Simulation summary

Crystal & Symmetry & System & Method & Average volume per atom [Å3/atom] & experiment \\
\hline
AuCsF₄ & Immm & - & r2SCAN meta-GGA & 19 & - \\
CdNbIr2 & P4/mmm & - & BEEF-vdW & 17 & - \\
Cd₂MgS₂Se & Imm2 & - & vdW-DF2 & 28 & - \\
ordered YTe₀.₅Se₀.₅ & R3m & uniaxial strain ∥ [11-20]: +1.5% & r2SCAN meta-GGA & 27 & - \\
Ag₂BeSeSnTe₃ & P1 & - & HSE06 hybrid DFT & 29 & - \\
GaPSr & P4/nmm & - & DFT-LDA & 25 & - \\
stannite Ag₂CdSe₄Sn & - & - & DFT (PBEsol) & 27 & - \\
ordered InP₀.₈Sb₀.₂ & Cm & - & DFT-LDA & 26 & - \\
Ir & I4/mmm & - & SCAN & 14 & Ir (Fm-3m): volume = 14.15 Å³/atom (diffraction) \\
Au₂CoO₂S₂Sr₂ & I4/mmm & - & DFT (PBEsol) & 16 & - \\
Si₆VWZr & Fmm2 & - & PET-MAD-S 1.6 (machine-learned potential) & 14 & - \\
I₂O₄Pb₃Te & Amm2 & - & CAM-B3LYP & 23 & - \\